DFT results

formula & space group & case & theory & remark & result & observed \\
\hline
K$_{2}$Li$_{2}$HfS$_{4}$ & #12 & - & hybrid DFT (HSE06) & doubtful & hole conductivity effective mass (directional harmonic mean) 0.722 m₀ & - \\
Pd$_{5}$NiGe$_{4}$ & #6 & -0.75% [100] uniaxial strain & HSE12s & - & DOS within ~0.2 eV of E$_{F}$ 0.144 states/eV per atom; E$_{strain}$ 0.315 meV per atom; uniaxial normal stress (compression negative) -0.765 GPa & - \\
Mn2FePtNi8 & Cm & +1.6% biaxial strain in the (100) plane, other dimensions held & HISS & - & calculated E$_{g}$ 0.00 eV & - \\
Pt$_{5}$Zn & #123 & - & DFT (LDA) & - & DOS within ~0.2 eV of E$_{F}$ 1.241 states/eV per atom & - \\
ZnIn3AsSe4 & P1 & P1 order with 39% unlike pairs & PBEsol+D3(BJ) & doubtful: it includes the strain energy of another functional's geometry & E$_{rel}$ (reference: P1 ordering, 50% unlike pairs) 10.87 meV per atom & - \\
Sc$_{4}$Sb$_{2}$BiP & #164 & - & BEEF-vdW & - & formation energy -0.95 eV per atom & - \\
Ti7Te & Fm-3m & - & DFT (r2SCAN) & - & crystallographic density D$_{x}$ 5.503 g/cm³; average nearest-neighbor distance 2.912 angstrom; length of lattice vector a 8.235 angstrom; mean Ti-site bond distance (CN = 12) 2.912 angstrom & - \\
FePd$_{2}$PtNi$_{4}$ & #47 & lattice fixed to that of FeCo$_{2}$PtNi$_{4}$ & hybrid DFT (HSE06) & - & DOS within ~0.2 eV of E$_{F}$ 0.344 states/eV per atom; spin polarisation in the vicinity of the Fermi level -29.09 %; maximum local spin moment 3.570 μ_B & - \\
α-tetrathiafulvalene (C$_{6}$H$_{4}$S$_{4}$) & #14 & at 4 gigapascals & r2SCAN+D4 & - & calculated E$_{g}$ 1.03 eV & - \\
β-Li$_{3}$N & - & shear strain of +1.5% between the [11$\bar{2}$0] and [1$\bar{1}$00] directions & BLYP & - & hole conductivity effective mass (directional harmonic mean) 1.081 m₀; E$_{strain}$ 0.261 meV per atom; stress in shear 0.452 GPa & - \\
MgCd3S2Se2 & R3m & +1% biaxial strain in the (0001) plane & DFT (r2SCAN) & - & E$_{strain}$ 1.502 meV per atom; ⟨σ$_{∥}$⟩ (tension positive) 1.318 GPa & - \\
SrGaSiH & #156 & (10$\bar{1}$0) in-plane biaxial strain of +2.4% & hybrid DFT (HSE06) & without LO-TO splitting & highest Γ-point phonon frequency 1121 cm⁻¹ & - \\
ThNF & R-3m & - & DFT (r2SCAN) & - & elastic modulus C$_{13}$ 95.37 GPa; elastic modulus C$_{33}$ 221.6 GPa; elastic modulus C$_{44}$ 67.81 GPa; Poisson's ratio (Voigt–Reuss–Hill average) 0.302; longitudinal acoustic velocity (polycrystalline average) 5.030 km s⁻¹; polycrystalline shear wave velocity 2.677 km s⁻¹ & - \\
Pb$_{2}$CdSnSe$_{4}$ & #166 & - & SevenNet-l3i5 (machine-learned potential) & - & formation energy -0.51 eV per atom & - \\
CaRhF$_{6}$ & #166 & - & PBEsol+DMFT & - & largest persistent d-electron local moment in the paramagnet 0.918 μ_B; instantaneous d-shell moment (maximum over sites) 1.352 μ_B & - \\
Hf$_{2}$MoCo$_{6}$Al$_{3}$ & #123 & lattice fixed to that of Ti$_{2}$MoCo$_{6}$Al$_{3}$ & DFT-PBEsol & - & average nearest-neighbor distance 2.458 angstrom; mean Hf-site bond distance (CN = 8) 2.593 angstrom & - \\
ZrWGe & P4/nmm & - & PBEsol+SOC & - & DOS within ~0.2 eV of E$_{F}$ 0.612 states/eV per atom & - \\
VWZn & P3m1 & +2% biaxial strain in the (11-20) plane & DFT-PBEsol & - & cell volume per atom 14.5 Å^3/atom & - \\
ordered In$_{0.75}$Ga$_{0.25}$As & #38 & (001) in-plane biaxial strain of +3% & rev-vdW-DF2 & - & calculated E$_{g}$ 0.00 eV & unstrained In0.75Ga0.25As (alloy, F-43m): band gap 0.57 eV (13 K, photoluminescence) \\
NiInSn & #216 & - & PET-OMat-S (machine-learned potential) & - & G$_{Hill}$ 34.60 GPa; Young's modulus (Voigt–Reuss–Hill average) 90.44 GPa; elastic modulus C$_{11}$ 131.1 GPa; elastic modulus C$_{12}$ 51.62 GPa; elastic modulus C$_{44}$ 31.54 GPa; Poisson's ratio (Voigt–Reuss–Hill average) 0.307 & - \\
NiPd$_{5}$In$_{4}$ & #12 & - & r2SCAN+rVV10 & - & formation energy -0.32 eV per atom & - \\
Ni$_{5}$PdGe$_{3}$ & #38 & - & MACE-MPA-0 (machine-learned potential) & doubtful: it relaxed to a cell whose proportions differ from the given one's by over 8% & minimum optical phonon frequency ω$_{min}$ at the Γ point (imaginary modes negative) 89.93 cm⁻¹ & - \\
Au$_{7}$Cu & #139 & - & hybrid DFT (HSE06) & - & calculated E$_{g}$ 0.00 eV & - \\
MgGeO$_{3}$ & #61 & (001) in-plane biaxial strain of -2.25% & rigid-ion Morse (force field) & - & minimum optical phonon frequency ω$_{min}$ at the Γ point (imaginary modes negative) 46.99 cm⁻¹ & - \\